Calculated properties

r²SCAN+D3(BJ) gives COSe (#160) a hole effective mass m_h* harmonically averaged over directions of 2.335 m0.

PBEsol predicts that TiHf3O8 (#121) (remark: doubtful: the cell is unstable against strain in DFT) has an elastic stiffness coefficient c11 of 407.9 GPa, an elastic stiffness coefficient c12 of 179.5 GPa, an elastic stiffness coefficient c13 of 100.2 GPa, an elastic stiffness coefficient c33 of 326.8 GPa and an elastic stiffness coefficient c44 of 9.58 GPa.

LAK gives Sn2Ir (#225) (+0.8% biaxial strain in the (001) plane) an electronic DOS in a window of about ±0.2 eV centered on the Fermi energy of 0.382 states/eV per atom and a mean Fermi velocity ⟨v_F⟩ of 8.354 10⁵ m/s.

HSE06 gives Cd2Pb3S5 (#139) (remark: doubtful) an average electron effective mass of 0.27 m0.

HSE06 predicts that CuFeSe3 (#148) (remark: doubtful: it includes the strain energy of another functional's geometry) has an enthalpy of formation of -0.01 eV per atom.

r2SCAN gives Ir3CoGe2 (#187) a cell volume per atom of 13.7 Å³ per atom.

HSE06 gives NbTaAs2 (#44) (+1.2% biaxial strain in the (001) plane) a cell volume per atom of 17.3 Å³ per atom.

r²SCAN+SOC gives L12 Ga3Lu (on the lattice of UGa3) an electronic DOS in a window of about ±0.4 eV centered on the Fermi energy of 0.374 states/eV per atom.

r2SCAN gives scheelite-type MoBaO4 (+3% uniaxial strain along [100]) a cell volume per atom of 16.9 Å³ per atom. In experiments on unstrained MoBaO4 (I41/a), the volume is 16.67 Å³/atom (298 K, diffraction).

r²SCAN+rVV10 predicts that Rh6Ru2Cr (#12) has an electronic DOS in a window of about ±0.2 eV centered on the Fermi energy of 1.046 states/eV per atom.

MACE-MPA-0+D3(BJ) (machine-learned potential) predicts that Ga3SbSe2Te4 (Pm) (remark: doubtful: it relaxed to a cell whose proportions differ from the given one's by over 8%) has a lowest optical phonon frequency at Γ (imaginary shown as negative) of -59.76 cm^-1.

r2SCAN gives Ag2HgSnS2Se2 (P1) (P1 order with 50% unlike pairs) an electronic DOS in a window of about ±0.4 eV centered on the Fermi energy of 0.144 states/eV per atom and a ΔE relative to the C2 configuration of 47.46 meV/atom.

PET-MAD-S 1.6 (machine-learned potential) predicts that Sr3Zn3SeTeS4 (C2) has a cell volume per atom of 24.5 Å³ per atom.

PBEsol gives Fe4Pt6CoNi (P4/mmm) (at 4 GPa) a lattice constant a of 2.665 angstrom, a c-axis length of 44.02 angstrom, a density ρ of 16.06 g/cm³, a mean NN distance of 2.623 angstrom, a d_min(Ni–first shell) of 2.612 angstrom and a first-shell Ni bond distance (max.) of 2.665 angstrom.

HSEsol predicts that alpha-TeVO4 (+0.5% biaxial strain in the (100) plane) has a total magnetic moment per atom of 0.17 μB per atom.

SevenNet-l3i5 (machine-learned potential) predicts that Pd6TiY (#25) has an enthalpy of formation of -0.69 eV per atom.

MACE-MPA-0 (machine-learned potential) gives Sc6GeC (#10) (remark: without LO-TO splitting) a highest phonon wavenumber at q = 0 (without LO–TO splitting) of 419 cm^-1.

HSE06+D3 gives AlInS2Se (#36) (+3% biaxial strain in the (010) plane) a cell volume per atom of 24.4 Å³ per atom.

r2SCAN gives IrGe (#62) a density ρ of 14.03 g/cm³, a mean NN distance of 2.482 angstrom, a lattice constant a of 5.573 angstrom, a lattice parameter b of 3.584 angstrom, a c-axis length of 6.280 angstrom and an average distance from the Ir site to its 6 nearest neighbors of 2.536 angstrom. Measurements on it find a = 5.611, b = 3.49, c = 6.281 Å (diffraction, on the paper's own axes).

PET-OMat-S (machine-learned potential) gives Cu3W (#71) a K_0 of 190 GPa.

PBEsol gives Ru4OsCrV6 (#71) an electronic DOS in a window of about ±0.4 eV centered on the Fermi energy of 1.104 states/eV per atom.

EAM (force field) gives Ta8CoPd3 (P4/mmm) (remark: doubtful: it relaxed to a cell whose proportions differ from the given one's by over 8%) an elastic stiffness coefficient c11 of 297.9 GPa, an elastic stiffness coefficient c12 of 32.64 GPa, an elastic stiffness coefficient c13 of 145.8 GPa, an elastic stiffness coefficient c33 of 219.4 GPa and an elastic stiffness coefficient c44 of 53.19 GPa.

B3PW91 predicts that AgCuY2Se4 (#12) (C2/m order with 0% unlike pairs) (remark: doubtful: it includes the strain energy of another functional's geometry) has a ΔE relative to the Pm configuration of 4.490 meV/atom.

PBEsol gives Mn3B4 (#71) (+2% biaxial strain in the (010) plane) a total magnetic moment per atom of 0.72 μB per atom.

r²SCAN+D3(BJ) predicts that GaIn3Se4 (#156) (-1.6% uniaxial strain along [11-20]) has a cell volume per atom of 28.0 Å³ per atom.

B3LYP gives As4Te5 (P21/m) (at 0.5 GPa) a calculated E_g (direct) of 1.849 eV.

PBEsol predicts that ZnLuPO (#166) (+2.4% uniaxial strain along [0001]) has a strain-induced change in total energy of 4.665 meV/atom and a σ_uniaxial (tensile > 0) of 4.083 GPa.

HSE06 gives Zn2Si2P3Sb (#5) (remark: doubtful: it includes the strain energy of another functional's geometry) an enthalpy of formation of -0.24 eV per atom.

PBEsol predicts that Rb2CsAsO4 (#121) has a cell volume per atom of 21.7 Å³ per atom.

PBEsol predicts that WZnCa2O6 (#225) (remark: doubtful) has a hole effective mass m_h* harmonically averaged over directions of 0.659 m0.

PBEsol predicts that SrCaY4O8 (F-43m) (-0.8% biaxial strain in the (001) plane) has a cell volume per atom of 15.9 Å³ per atom.

MACE-MPA-0 (machine-learned potential) gives CrN (P63/mmc) (-1% uniaxial strain along [1-100]) a strain-induced change in total energy of 0.684 meV/atom and a σ_uniaxial (tensile > 0) of -2.756 GPa.